Computed values

Calculations on Sc2MnNi3 (space group Cmmm) with DFT-PBEsol yield a magnetic moment per atom of 0.65 Bohr magnetons per atom.

With DFT-PBEsol, we obtain for NdCuSn3 (space group I4mm) (remark: not the ground state) a magnetic moment per atom of 0.74 Bohr magnetons per atom.

With DFT-PBEsol, we obtain for Rb2AgNiF6 (space group Fm-3m) a magnetic moment per atom of 0.10 Bohr magnetons per atom.

With HSE12s, we obtain for Rh3Ni3Cu (space group Cm) a magnetic moment per atom of 0.75 Bohr magnetons per atom.

With PBEsol0, we obtain for Sr2CuN2O8 (space group C2/m) a magnetic moment per atom of 0.08 Bohr magnetons per atom.

With DFT-HSE06, we obtain for Fe3Sn (space group P63/mmc) (uniaxially strained by +1% along [1-100], zero transverse strain) a magnetic moment per atom of 2.10 Bohr magnetons per atom. Experimentally, Fe3Sn (P63/mmc) has a net moment of 1.7 μB/atom (at 2 K, by SQUID magnetometry, on a single crystal).

With DFT-PBEsol, we obtain for Ti4MnSe8 (space group C2/m) a magnetic moment per atom of 0.26 Bohr magnetons per atom.

With DFT-PBEsol, we obtain for Sc5MnPd4 (space group P4/mmm) a magnetic moment per atom of 0.09 Bohr magnetons per atom.